## Hf3Ti2C2N3 (R-3m), neutral carbon monovacancy, 40-atom host supercell, chemical potentials taken from the elemental phases
GAM results
remark: doubtful: it includes the strain energy of another functional's geometry
ΔEf: 0.12 eV

## ZrN (P-62m)
LAK results
N(E) within ~0.4 eV of EF: 0.544 states/eV per atom

## Ca3SiO (Pm-3m)
PBEsol results
bulk modulus B0: 65 GPa

## ZrTe3 (P21/m)
MGGAC results
N(E) within ~0.4 eV of EF: 0.223 states/eV per atom

## TaPt3S4Se4 (P3m1), neutral selenium monovacancy (site 4 of 4), 36-site supercell
r2SCAN+D3(BJ) results
N(E) within ~0.4 eV of EF: 0.302 states/eV per atom

## hexagonal InGaO3 (P63/mmc)
r2SCAN results
atomic volume: 11.5 Å3/atom
experimental value: volume 11.42 Å³/atom (diffraction)

## InGa4As4Sb (Cm)
PBEsol results
bulk modulus B0: 62 GPa

## SrPtZn (P63/mmc), (11-20)-oriented surface, film thickness 8.7 Å
vdW-DF2 results
remark: doubtful: it includes the strain energy of another functional's geometry
surface energy: 0.66 J/m2

## MgYAl4 (Immm), (100)-oriented surface, film thickness 6.7 Å
r2SCAN results
mean NN distance: 2.807 Å
slab thickness between the outermost nuclei: 4.708 Å
closest atom–atom distance: 2.658 Å

## LaFeAl11 (P-1), neutral lanthanum-on-aluminum antisite (next to 8 Al and 1 Fe), 26-site supercell
TASK results
N(E) within ~0.4 eV of EF: 0.417 states/eV per atom

## MgYAu4Zn2, (11-20) film, about 9 Å thick, with Ag for the outermost Au
PBEsol results
N(E) within ~0.2 eV of EF: 0.483 states/eV per atom

## SiO2 (R32)
r2SCAN results
unit-cell edge length a: 7.961 Å
length of lattice vector c: 7.856 Å
calculated density: 2.082 g/cc
mean NN distance: 1.614 Å
closest atom–atom distance: 1.609 Å
experimental value: SiO2 (amorphous, fused quartz glass): density 2.2 g/cm³ (293 K)

## Hf2TiTe6 (P-3m1), neutral tellurium monovacancy (site 2 of 3), 36-site supercell
r2SCAN+D3(BJ) results
N(E) within ~0.4 eV of EF: 0.381 states/eV per atom

## MgV2O4 (P3m1), Mn substituting for V (site 6 of 6), 1 in 12
r2SCAN results
substitution energy E_sub: 0.73 eV

## LaCrP2O8 (P-3), phosphorus-site tin, 1 in every 6 substituted
r2SCAN+rVV10 results
substitution energy E_sub: 6.56 eV

## GaAl3N3P (Cm), neutral oxygen in an interstitial position, 32-site supercell
r2SCAN results
maximum atomic displacement in the host lattice: 0.411 Å

## V3Rh2 (I4/mmm)
PBEsol results
N(E) within ~0.2 eV of EF: 1.126 states/eV per atom
shear modulus (VRH average): 73.39 GPa
polycrystalline Young's modulus (Hill): 198.3 GPa
elastic stiffness constant C11: 301.8 GPa
elastic stiffness constant C12: 187.0 GPa
elastic stiffness constant C13: 177.7 GPa

## YCu4 (I4/mmm)
r2SCAN-L results
remark: doubtful: it includes the strain energy of another functional's geometry
formation energy from the elements: -0.13 eV per atom

## Zr4Ag3 (I4/mmm), (100) surface, 5.0 Å film
LDA results
remark: doubtful: it includes the strain energy of another functional's geometry
surface energy: 2.08 J/m2

## TiTaIr2 (P4/mmm), neutral titanium monovacancy, 32-atom host supercell, chemical potentials taken from the elemental phases
PBEsol results
ΔEf: 2.46 eV

## CaCdPb (P-62m), (10-10)-oriented surface, film thickness 6.7 Å
LDA results
E_vac − EF: 2.96 eV

## BiAlO3 (P4mm), aluminum-site mercury, 1 in every 8 substituted
r2SCAN+D3(BJ)-ATM results
substitution energy E_sub: 9.29 eV

## LaRhSn2 (R-3m)
r2SCAN+rVV10 results
N(E) within ~0.4 eV of EF: 0.489 states/eV per atom

## NbCoP (Pnma), (010)-oriented surface, film thickness 5.4 Å
r2SCAN+rVV10 results
E_vac − EF: 4.50 eV